Computed values

At the WC level, SrPbSn2O6 (space group I-42m) shows an average electron effective mass of 0.44 m₀.
At the DFT (r2SCAN) level, NbTaLi8K2O10 (space group #1) (-0.8% (010) biaxial strain) (remark: doubtful) shows an average electron effective mass of 6.51 m₀.
According to GFN1-xTB (tight binding), Mo4S3Se5 (space group #6) (uniaxial strain ∥ [100]: -1%) (remark: doubtful: it relaxed to a cell whose proportions differ from the given one's by over 8%) has an average electron effective mass of 0.91 m₀.
At the DFT-PBEsol level, GaSc2YN4 (space group #119) shows an average electron effective mass of 0.25 m₀.
According to TPSS, PbAg2GeTe4 (space group #40) (under biaxial strain of -2.4% in the (001) plane, other dimensions fixed) has an average electron effective mass of 0.35 m₀.
At the DFT (r2SCAN) level, Ti2ZrPb3O9 (space group #6) (shear strain of +1.5% between the [100] and [010] directions) (remark: doubtful) shows an average electron effective mass of 1.10 m₀.
According to DFT (r2SCAN), TiZrHf2O8 (space group #21) (+1% (001) biaxial strain) has an average electron effective mass of 1.00 m₀.
At the DFT (r2SCAN) level, SnGeSi2O8 (space group #5) (uniaxial strain ∥ [100]: +1.6%) shows an average electron effective mass of 0.59 m₀.
According to DFT (r2SCAN), calcite-type manganese carbonate has an average electron effective mass of 1.36 m₀.
According to r2SCAN+D3(BJ), phosphorus pentafluoride (PF5) (space group #194) (shear strain of +6.75% between the [1-100] and [0001] directions) has an average electron effective mass of 0.69 m₀.
According to DFT-PBE, tetragonal strontium titanate (-1% (001) biaxial strain) (remark: doubtful) has an average electron effective mass of 0.66 m₀. Measurements on unstrained SrTiO3 (I4/mcm) find an electron mass of 1.5 m_e (single crystal, quantum oscillations).
At the DFT (LDA) level, HgZnS2 (space group P3m1) shows an average electron effective mass of 0.05 m₀.
According to PBE+D3, Mg2ZnCdO4 (space group P-4m2) (+2% uniaxial strain along [110]) has an average electron effective mass of 0.25 m₀.
At the DFT-PBEsol level, TiZrSrBaO6 (space group #25) (uniaxial strain ∥ [001]: -2.4%) shows an average electron effective mass of 0.59 m₀.
According to DFT-PBEsol, Hf2ScKO6 (space group #38) (remark: doubtful) has an average electron effective mass of 1.96 m₀.
At the DFT-PBE level, β-silicon nitride (space group #176) (+1% (10-10) biaxial strain) shows an average electron effective mass of 0.49 m₀. Measurements on Si3N4 (amorphous) find an electron mass of 0.5 m_e (film, approximate value).